Calculated properties

formula, symmetry, system, method, remark, result, expt.
tetragonal HfZr4Ag, P4/mmm, "neutral Hf-site vacancy, 24-atom cell", GGA-PBEsol, -, electronic density of states near the Fermi level (within about 0.4 eV) 1.101 states/eV per atom, -
hexagonal scandium monotelluride, P6_3/mmc, "Sc-site Sn, 6.25% Sn", HSE, -, electronic density of states near the Fermi level (within about 0.4 eV) 0.458 states/eV per atom, -
orthorhombic Ta2Ge, Pnma, -, HSE, -, electronic density of states near the Fermi level (within about 0.4 eV) 0.304 states/eV per atom, -
TiIr6Rh, Fm-3m, "Fe substituting for Rh, 1 in 4", r²SCAN, doubtful, substitution energy E_sub -0.14 eV, -
hexagonal Hf3PtCu2Zn3, P-62m, "(10-10) slab, 17.7 Å film", r2SCAN+SOC, doubtful: it includes the strain energy of another functional's geometry, γ_surf 2.23 J m⁻², -
orthorhombic Y6Rh5Cu, Cmmm, -, PET-OMAD-S (machine-learned potential), -, volume 19.4 Å³ per atom, -
Cd2Zn2SeTe3, P-4m2, -, r²SCAN, -, cell parameter a 4.390 Å; length of lattice vector c 12.52 Å, -
1T-tantalum(IV) sulfide, P-3m1, -, r2SCAN+D3(BJ), doubtful: the cell's symmetry or starting geometry may have kept it from a lower structure, electronic density of states near the Fermi level (within about 0.4 eV) 0.459 states/eV per atom, -
rhombohedral IrCo2Al4, R-3m, "neutral N interstitial, 28-atom cell", r²SCAN, -, maximum host-atom displacement 0.231 Å, -
tetragonal Nb4Sn3, I4/mmm, -, PET-OMat-S (machine-learned potential), -, GH 62.59 GPa; Young's modulus E in the Hill approximation 162.2 GPa; elastic constant C11 202.7 GPa; elastic constant C12 112.3 GPa; elastic constant C13 87.06 GPa; elastic constant C33 212.7 GPa, -
RhPt2Bi4, C2/m, "(001) surface, 18.2 Å film", r2SCAN+D3(BJ)-ATM, doubtful: it includes the strain energy of another functional's geometry, γ_surf 1.21 J m⁻², -
CaBe2Ge2-type CeNi2As2, -, -, GGA-PBEsol, -, volume 15.9 Å³ per atom, -
monoclinic MnPdO4, C2/m, -, r²SCAN, not the ground state, largest atomic spin magnetic moment 2.712 Bohr magnetons, -
tetragonal Ag2CuSbTe4, I-42m, "(100) slab, 6.2 Å film", r²SCAN, -, electronic density of states near the Fermi level (within about 0.2 eV) 0.519 states/eV per atom, -
beta-MgMoO4, C2/m, "Sn substituting for Mo (site 2 of 2), 1 in 4", HSE, -, theoretical widest band gap in the vicinity of the Fermi level 2.062 eV; theoretical E_gap (HOMO-LUMO) 2.002 eV; total spin moment per cell 2 Bohr magnetons; largest atomic spin magnetic moment 0.741 Bohr magnetons, "undoped MgMoO4 (C2/m): band gap 4.97 eV (single crystal, optical absorption edge)"
cubic Ba2MgSeO6, Fm-3m, "(110) slab, 11.2 Å film", GGA-PBEsol, -, theoretical bandgap energy 0.88 eV, -
Ag4Zn2TiGeSe8, C2, -, r²SCAN, -, E_form -0.55 eV/atom, -
SnGe2SSe2, P3m1, "Ga substituting for Sn (next to 3 S and 3 Se), 25% Ga", r²SCAN, -, cell parameter a 3.897 Å; length of lattice vector c 21.54 Å; average nearest-neighbor distance at the 6-coordinate dopant site 2.790 Å; ΔV_atom/V_atom -2.829 %, -
bismuth selenobromide, -, free-standing 2D crystal, sX-LDA, doubtful, IP 6.82 eV, -
triclinic ordered AlAs0.625Sb0.375, P1, "Sb-site Sn (site 3 of 3), 1 in 6", HSE, -, theoretical E_gap (HOMO-LUMO) 0.000 eV, -
CoPt3, Pm-3m, "Bi substituting for Pt, 1 in 24", GGA-PBEsol, doubtful, substitution energy E_sub 1.19 eV, -
orthorhombic Mg3SSe2, Immm, "(100) slab, 9.5 Å film", DFT-LDA, -, EA 4.21 eV, -
tetragonal TaPt4, I4/m, "(110) slab, 13.3 Å film", r2SCAN+SOC, -, vacuum work function 5.01 eV, -
orthorhombic Pd6Au5In, Immm, "neutral In-on-Pd antisite defect (next to 6 Au, 2 In and 4 Pd), 36-atom cell", r²SCAN, -, electronic density of states near the Fermi level (within about 0.4 eV) 0.313 states/eV per atom, -